DFT results

SrFeH8 (space group Ccce) by DFT (r2SCAN) => crystallographic density D_x 3.09 g/cm^3, E_compound − E_competing phases 52 meV per atom, cohesive energy 2.72 eV per atom
Ti2FeRh (space group Fm-3m) by DFT (r2SCAN) => atomic volume 14 Å^3/atom
Cs4P2O7 (space group Cm) by DFT (r2SCAN) => formation enthalpy -2.4 eV per atom
pyrochlore KOs2O6 by DFT (PBEsol) => atomic volume 14 Å^3/atom [experiment: volume 14.25 Å³/atom (diffraction)]
rhombohedral FeF3 (space group R-3c) by hybrid DFT (HSE06) => formation enthalpy -2.7 eV per atom [experiment: formation enthalpy -1042 kJ/mol, or -2.7 eV/atom (298 K)]
TaCo (space group Pm-3m) by DFT (r2SCAN) => crystallographic density D_x 13.75 g/cm^3, E_compound − E_competing phases -59 meV per atom, cohesive energy 6.55 eV per atom, DOS at the Fermi level 0.28 per eV per atom
Bi2MgO6 (space group P-31m), no spin by r2SCANh => calculated smallest direct gap 1.84 eV, crystallographic density D_x 7.81 g/cm^3 [experiment: Bi2MgO6 (P42/mnm): optical gap 1.8 eV (at an unstated temperature, on a degenerate n-type polycrystal)]
CsBiF6 (space group R-3) by G₀W₀@r2SCAN (with r2SCAN's spin-orbit coupling added) => calculated minimum direct band gap (G0W0+SOC) 7.65 eV, calculated ΔE_g (direct minus fundamental, SOC-corrected G0W0) 0.18 eV
MgFe2F6 (space group Cmmm) by r2SCAN+U (remark: the magnetic order is undecided) => magnetic energy difference ΔE = E_other − E_FM (lowest-energy other order) -11 meV per magnetic atom
CoB (space group P213) by DFT (r2SCAN) => modulus of rigidity (G) 119 GPa, elastic modulus 315 GPa
LaRhH6 (space group R-3m) by DFT (r2SCAN) => atomic volume 10 Å^3/atom
NpTe2 (space group P4/nmm) by r2SCAN+rVV10 => saturation magnetic polarisation J_s 0.52 T, magnitude of the spin polarisation P at the Fermi energy 25 %, magnetic energy difference ΔE = E_other − E_FM (lowest-energy other order) 5 meV per magnetic atom
LiBePO4 (space group I-4) by hybrid DFT (HSE06) => formation enthalpy -2.6 eV per atom
Zr2Ti6Ta (space group P3m1) by DFT (r2SCAN) => magnetization M 0.1 μ_B/atom
Ba3Tm2O6 (space group R-3m) by hybrid DFT (HSE06) (remark: 4f levels left out) => calculated band-gap energy 4.1 eV
K3Ag2Cu2O8 (space group P-1) by DFT (r2SCAN) => max. atomic moment 0.12 Bohr magnetons, saturation magnetic polarisation J_s 0.05 T, magnitude of the spin polarisation P at the Fermi energy 100 %, magnetic energy difference ΔE = E_other − E_FM (lowest-energy other order) 28 meV per magnetic atom
Cs2PdI5Br (space group I4mm) by r2SCAN+rVV10 => magnetization M 0.0 μ_B/atom
GeCl2 (space group Fdd2) by r2SCAN, harmonic (remark: relaxed again to a c axis 15% longer than its try's) => frequency of the lowest-lying optic mode at the Brillouin-zone centre (r²SCAN, imaginary taken as negative) -34 cm-1, r2SCAN frequency of the highest-lying Γ phonon before the LO-TO correction 321 cm-1, softest cell-doubling zone-boundary phonon in r2SCAN (imaginary frequencies given as negative) -33 cm-1, r2SCAN most negative phonon frequency (0 if no imaginary modes) -34 cm-1, highest lattice vibrational frequency from the r2SCAN meta-GGA 330 cm-1
Ag2ZrTe3 (space group C2/m) by r2SCAN+rVV10 => formation enthalpy -0.6 eV per atom
MnW4I14 (space group Cm) by r2SCAN+U+rVV10 => formation enthalpy -0.3 eV per atom
KBrO3 (space group R3m) by DFT (r2SCAN) => crystallographic density D_x 2.94 g/cm^3, E_compound − E_competing phases 259 meV per atom, cohesive energy 2.69 eV per atom [experiment: density 3270 kg/m³ (291 K)]
Li5Fe3F12 (space group P1) by r2SCAN+U (remark: the magnetic order is undecided) => max. atomic moment 4.06 Bohr magnetons, saturation magnetic polarisation J_s 0.29 T, magnetic energy difference ΔE = E_other − E_FM (lowest-energy other order) -20 meV per magnetic atom
Cs4Ag2Te3 (space group Cmcm) by DFT (r2SCAN) => atomic volume 52 Å^3/atom
TiCuB (space group Pnma) by DFT (r2SCAN) => magnetization M 0.0 μ_B/atom